{"formula": "V2GaN", "sg": "P63/mmc", "xc": "r2SCAN", "atomic volume [Å³ per atom]": 11.7}
{"formula": "Ti4Ta2C5", "sg": "C2/m", "xc": "r2SCAN", "atomic volume [Å³ per atom]": 11.4}
{"formula": "ordered Ga0.2Al0.8Sb", "sg": "#44", "xc": "r2SCAN", "atomic volume [Å³ per atom]": 29.3}
{"formula": "Na2SrAl4Si4O16", "sg": "Iba2", "xc": "r2SCAN", "atomic volume [Å³ per atom]": 12.9, "experiment": "volume 12.84 Å³/atom (diffraction)"}
{"formula": "FeCo3", "sg": "Fm-3m", "xc": "r2SCAN", "atomic volume [Å³ per atom]": 11.2}
{"formula": "chalcopyrite silver indium disulfide", "xc": "HSE06+D3", "atomic volume [Å³ per atom]": 23.7, "experiment": "volume 24.16 Å³/atom (diffraction)"}
{"formula": "Cu2SrGeSe4", "sg": "#40", "xc": "HSEsol", "atomic volume [Å³ per atom]": 23.2}
{"formula": "W3ZrN4", "sg": "#221", "xc": "r2SCAN", "atomic volume [Å³ per atom]": 10.6}
{"formula": "NbGeH", "sg": "P-6m2", "xc": "r2SCAN", "atomic volume [Å³ per atom]": 12.3}
{"formula": "SnSrLi2Te4", "sg": "#121", "xc": "HSE06", "atomic volume [Å³ per atom]": 32.1}
{"formula": "NbTiCrSe4", "sg": "#8", "xc": "r2SCAN", "atomic volume [Å³ per atom]": 20.4}
{"formula": "Ga2InAu2", "sg": "#194", "xc": "r2SCAN+rVV10", "atomic volume [Å³ per atom]": 19.8}
{"formula": "BeZn3S4", "sg": "#121", "xc": "r2SCAN", "atomic volume [Å³ per atom]": 18.2}
{"formula": "Zn2La5O2", "sg": "#46", "xc": "r2SCAN+rVV10", "atomic volume [Å³ per atom]": 26.0}
{"formula": "Al4CuCa", "sg": "#63", "xc": "r2SCAN", "atomic volume [Å³ per atom]": 17.9}
{"formula": "spinel Al5CuS8", "xc": "r2SCAN", "atomic volume [Å³ per atom]": 17.6}
{"formula": "C40 titanium disilicide", "xc": "r2SCAN", "atomic volume [Å³ per atom]": 14.0, "experiment": "TiSi2 (Fddd): volume 14.14 Å³/atom (diffraction)"}
{"formula": "KNiIO6 (potassium nickel(IV) periodate)", "sg": "#149", "xc": "r2SCAN+U", "atomic volume [Å³ per atom]": 14.3}
{"formula": "Nb3Al2", "sg": "P4/mbm", "xc": "r2SCAN+rVV10", "atomic volume [Å³ per atom]": 17.0}
{"formula": "NbTi3N4", "sg": "#221", "xc": "r2SCAN", "atomic volume [Å³ per atom]": 9.8}
{"formula": "Ti3O5 (trititanium pentaoxide)", "sg": "#12", "xc": "r2SCAN", "atomic volume [Å³ per atom]": 10.8, "experiment": "volume 10.93 Å³/atom (diffraction)"}
{"formula": "HfTi4N4", "sg": "I4/m", "xc": "r2SCAN", "atomic volume [Å³ per atom]": 10.9}
{"formula": "AsTeSe3", "sg": "#11", "xc": "r2SCAN+rVV10", "atomic volume [Å³ per atom]": 27.1}
{"formula": "NaCl-type baria", "xc": "r2SCAN", "atomic volume [Å³ per atom]": 21.3}